DFT results

1. cubic copper chromite: GGA-PBEsol volume 10.0 Å³/atom [expt.: CuCr2O4 (I41/amd): volume = 10.10 Å³/atom (293 K, diffraction)]
2. FIn₂P [P4/nmm, #129]: SevenNet-l3i5 (machine-learned potential) volume 22.0 Å³/atom
3. lithium aluminate [P3m1, #156]: r²SCAN volume 10.1 Å³/atom [expt.: LiAlO2 (P41212): volume = 10.43 Å³/atom (345 K, diffraction)]
4. scandium gallium aluminum nitride (ScGaAlN₃) [Imm2, #44]: MACE-MPA-0 (machine-learned potential) volume 10.0 Å³/atom
5. tantalum titanium palladium silicide (TaTi₂PdSi₄) [Pmmm, #47]: GGA-PBEsol volume 14.4 Å³/atom
6. AsPPbSi [R3m, #160]: LDA volume 22.1 Å³/atom
7. strontium zirconium tin oxide (Sr₂ZrSnO₆) [P4mm, #99]: rigid-ion Morse (force field) volume 14.0 Å³/atom
8. rutile nickel fluoride [P4₂/mnm, #136], +2.4% biaxial strain parallel to (001): GGA-PBEsol volume 11.2 Å³/atom [expt.: unstrained NiF2 (P42/mnm): volume = 11.11 Å³/atom (diffraction)]